DFT results

crystal	space group	system	method	remark	result	experiment
InGaTe2	-	sheet, two layers, turned 180°, Te over Ga	PBE+D4	-	calculated direct gap E_g,dir 0.963 eV	-
tungsten disulphide	-	2D form, 2L, θ = 180°, S atop S	MACE-MPA-0+D3(BJ) (machine-learned potential)	-	interlayer binding energy of the bilayer 0.333 J/m2	-
cesium gold oxide CsAuO	Cmcm	-	r²SCAN+D3(BJ)	doubtful	m_h* (harmonic average over directions) 0.832 mₑ	-
HfSeTe	C2/m	-	LDA	-	calculated VBM–CBM gap 0.0 eV	-
tantalum tungsten nitride TaWN	R-3m	2:2 superlattice	PBEsol	-	mean density of states in a window of roughly ±0.4 eV centred on E_F 0.482 states/eV per atom	-
Ru-Zn-Sn compound Ru2ZnSn	P4/mmm	-	PET-OMat-S (machine-learned potential)	-	E_form 0.0 eV per atom	-
Ge2SnSiO8	P1	2 + 2 superlattice	PBE	-	atomic volume 16 Å3/atom	-
Ti-Fe-Ni-Sn compound Ti2FeNiSn2	P-4m2	1:1 superlattice	LDA	-	net magnetic moment μ 0.3 μ_B/atom	-
hafnium zirconium molybdenum nitride HfZr2MoN4	Cm	-	PBEsol	-	mean density of states in a window of roughly ±0.4 eV centred on E_F 0.450 states/eV per atom	-
CdZnS2	P3m1	-	LDA	-	m_h* (harmonic average over directions) 0.351 mₑ	-
Co2Ni2SiGe3	Pm	1 + 1 superlattice	LDA	-	calculated VBM–CBM gap 0.0 eV	-
AgAlSeS	I212121	1 + 1 superlattice	PET-OMAD-S (machine-learned potential)	-	atomic volume 22 Å3/atom	-
half-Heusler GdPtBi	-	-	PBE	-	E_form -1.0 eV per atom	-
lanthanum yttrium oxide	P3m1	1:1 superlattice	r²SCAN	doubtful	m_h* (harmonic average over directions) 1.169 mₑ	-
Li2TaSbS6	R3	2:2 superlattice	PBEsol	-	mass per unit volume 4.430 g/cm^3; ⟨d_NN⟩ 2.431 angstrom; lattice parameter a 6.276 angstrom; c-axis lattice parameter 33.55 angstrom; mean bond length at the Sb site for 6-fold coordination 2.552 angstrom; mean bond length at the Ta site for 6-fold coordination 2.427 angstrom	-
Mg6SSe5	Cm	-	r²SCAN	-	E_form -1.5 eV per atom	-
HfTiWMoSi4	Pm	2:2 superlattice	LDA	-	mean density of states in a window of roughly ±0.4 eV centred on E_F 0.488 states/eV per atom	-
NbMoSSe3	Pmm2	-	r²SCAN+rVV10	-	mean density of states in a window of roughly ±0.4 eV centred on E_F 0.419 states/eV per atom	-
potassium lithium tantalum oxide KLiTa2O6	R3	-	r²SCAN+D3(BJ)-ATM	doubtful	m_h* (harmonic average over directions) 1.977 mₑ	-
WVS2Te2	P3m1	-	vdW-DF-C09	-	atomic volume 21 Å3/atom	-
TaSTe	-	2D form, bilayer, one layer rotated by 180°, S directly above Te	r²SCAN	-	mean density of states in a window of roughly ±0.2 eV centred on E_F 0.716 states/eV per atom	-
Fe2NiPtB4	Pm	2 + 2 superlattice	PBEsol	-	mean bond length at the Ni site for 7-fold coordination 2.129 angstrom; mean bond length at the Pt site for 7-fold coordination 2.250 angstrom	-
HgGeN2	P3m1	-	PBEsol	doubtful	mean density of states in a window of roughly ±0.4 eV centred on E_F 0.166 states/eV per atom	-
ZnGeAsP	I2_12_12_1	1:1 superlattice	mBJ	-	m_h* (harmonic average over directions) 0.224 mₑ	-
Cr2S2Se	-	2D form, parallel-stacked bilayer with S directly above non-interfacial S	LDA	-	WF 5.2 eV	-
strontium barium zirconium oxide SrBaZr2O6	P4/mmm	-	r²SCAN	-	lattice parameter a 4.178 angstrom; c-axis lattice parameter 8.356 angstrom; mass per unit volume 5.731 g/cm^3; ⟨d_NN⟩ 2.253 angstrom; mean bond length at the Zr site for 6-fold coordination 2.089 angstrom	-
magnesium arsenide	Pn-3m	-	PBEsol	-	lattice parameter a 6.161 angstrom; mass per unit volume 3.163 g/cm^3; ⟨d_NN⟩ 2.668 angstrom; mean bond length at the As site for 6-fold coordination 2.668 angstrom	a = 6.1 Å (diffraction); Mg3As2 (phase not stated): density 3.148 g/cm³ (298 K)
palladium platinum germanide PdPtGe2	Pmc2_1	-	PBEsol	-	mean density of states in a window of roughly ±0.4 eV centred on E_F 0.271 states/eV per atom	-
tungsten diselenide	-	2D form, parallel-stacked bilayer, Se on top of W	HSE06	doubtful	ionization potential 5.4 eV	-
strontium calcium iron oxide SrCaFe2O4	P4/mmm	1:1 superlattice	PBEsol	-	net magnetic moment μ 0.7 μ_B/atom	-
rock salt aluminum arsenide	Fm-3m	-	GFN1-xTB (tight binding)	-	atomic volume 17 Å3/atom	AlAs (F-43m): volume 22.67 Å³/atom (diffraction)
PdBrCl	Cc	1:1 superlattice	PBE+rVV10L	-	electron band mass 0.66 mₑ	-